Q: What does PBEsol give for SrCaPbSnO₆ (space group Pc)?
A: The mean high-frequency relative permittivity is 5.367 and the long-wavelength refractive index n_∞ averaged over polarisation directions is 2.317.

Q: What does r2SCAN+D3(BJ) give for BTeF (space group R3m) (remark: without LO-TO splitting)?
A: The highest-frequency Γ mode without LO–TO splitting is 1161 cm^-1.

Task: estimate the DD-RSH-CAM result for RbKHgTe (space group F-43m).
Answer: calculated E_g (direct) 2.691 eV

Task: estimate the r2SCAN+D3(BJ) result for HgI (space group Cmme) (remark: doubtful: it relaxed to a cell whose proportions differ from the given one's by over 8%).
Answer: atomic volume 38.3 A^3/atom
In experiments on HgI (I4/mmm), the volume is 34.92 Å³/atom (150 K, diffraction).

Q: What does rVV10 give for CdPSeTe2 (space group C2/m) (remark: without LO-TO splitting)?
A: The highest-frequency Γ mode without LO–TO splitting is 394 cm^-1.

Q: What does r2SCAN give for AlB2As3 (space group I-4m2) (at 10 GPa)?
A: The calculated E_g (direct) is 0.838 eV.

Q: What does vdW-DF3-opt1 give for alpha-N (space group Pa-3)?
A: The atomic volume is 19.6 A^3/atom.

Q: What does PBEsol give for Rb3Ag3Sb2 (space group R-3m)?
A: The atomic volume is 32.5 A^3/atom.

Task: estimate the r2SCAN result for In₃Ga₂Al₂P₇ (space group R3m).
Answer: CBM effective mass 0.15 m_e

Task: estimate the M08-SO result for Na₃GaP₂O₈ (space group C2/m).
Answer: calculated E_g (direct) 9.561 eV

Task: estimate the PET-OMAD-S (machine-learned potential) result for Mo₂W₅ (space group R-3m) (on the lattice of Ta2W5).
Answer: wavenumber of the lowest-lying optical phonon at the Brillouin zone centre (negative if imaginary) 123.1 cm^-1

Q: What does r2SCAN give for wurtzite BSb?
A: The density ρ is 6.105 g/cm3, the ⟨d_NN⟩ is 2.267 Å, the lattice parameter a is 3.694 Å, the c lattice constant is 6.101 Å and the ⟨d_NN⟩ (B site, 4-fold coordination) is 2.271 Å.

Q: What does r2SCAN give for MgIrZn₂ (space group P4/mmm)?
A: The resistivity–mean free path product in the basal plane is 8.806 10⁻¹⁶ Ω m² and the ρλ along the c-axis is 8.042 10⁻¹⁶ Ω m².

Q: What does r2SCAN+rVV10 give for HfSnSe₄ (space group C2/m)?
A: The formation energy from the elements is -0.94 eV per atom.

Q: What does HSE06 give for Ag3InGa2Te6 (space group C2)?
A: The calculated band gap E_g is 0.60 eV.

Task: estimate the rev-vdW-DF2 result for Ba₂N₂F (space group C2/c).
Answer: density of states N(E) averaged over approximately E_F ± 0.2 eV 0.369 states/eV per atom

Q: What does r2SCAN+rVV10 give for Ta3Co3Rh2 (space group Amm2)?
A: The atomic volume is 13.7 A^3/atom.

Task: estimate the HSEsol result for In₄GaAs₅ (space group I-4) (on the lattice of In4GaP5).
Answer: calculated E_g (direct) 1.060 eV
Experimentally, Ga0.2In0.8As (alloy, F-43m) has a band gap of 0.51 eV (film, 300 K, direct; epitaxial single crystal on (100) GaAs, n = 1e17-1e18 cm-3, electroreflectance).

Task: estimate the r2SCAN+D3(BJ)-ATM result for Lu₃Bi₂SbO₆ (space group C2/m) (remark: doubtful).
Answer: density of states N(E) averaged over approximately E_F ± 0.4 eV 0.173 states/eV per atom

Q: What does HSE06 give for LaRu2RhB2 (space group Cmmm)?
A: The calculated band gap E_g is 0.00 eV.

Q: What does PBEsol give for Sc2Zn3Al (space group Cm)?
A: The resistivity ρ at 300 K is 35.8 μΩ-cm.

Task: estimate the PET-OMat-S (machine-learned potential) result for Mn₄STe₃ (space group R3m) (remark: not the ground state).
Answer: G_Hill 9.50 GPa, polycrystalline Young's modulus (Hill) 25.57 GPa, C11 40.74 GPa, C12 17.91 GPa, C13 19.95 GPa and C33 54.37 GPa

Q: What does PET-OMat-S (machine-learned potential) give for NaPbSb (space group P4/nmm)?
A: The wavenumber of the lowest-lying optical phonon at the Brillouin zone centre (negative if imaginary) is 35.66 cm^-1.

Q: What does HISS give for Y2TiRh3 (space group P4/mmm)?
A: The density of states N(E) averaged over approximately E_F ± 0.2 eV is 0.447 states/eV per atom.